Calculated properties

crystal; space group; theory; volume [Å³ per atom]; measured
orthorhombic chromium arsenide; -; CHGNet 0.3.0 (machine-learned potential); 15.3; volume = 15.57 Å³/atom (diffraction)
CoCuGe₂; Pmn2₁; PBEsol; 13.5; -
Hf₃Ge₃N₄O₆; Amm2; PBEsol; 12.5; -
zirconium nitride fluoride (ZrNF); P2₁/c; PET-OMAD-S (machine-learned potential); 12.5; -
ferroelectric LiNbO3; R3c; PBEsol; 10.5; volume = 10.55 Å³/atom (diffraction)
zirconium disilicide (ZrSi₂); P2₁/m; MACE-MPA-0 (machine-learned potential); 16.7; ZrSi2 (Cmcm): volume = 16.79 Å³/atom (diffraction)
InGaN₂; Pmn2₁; PET-OMat-S (machine-learned potential); 13.8; -
PtPd₅Si₃; Amm2; PET-OMat-S (machine-learned potential); 14.5; -
In3GaN4; P3m1; LDA; 14.3; -
Co₂Ni; P-3m1; MEAM (force field); 11.0; -
PbSc₂SnO₆; R3; PBEsol; 12.9; -
SnGe₃O₈; C222; PBEsol; 11.3; -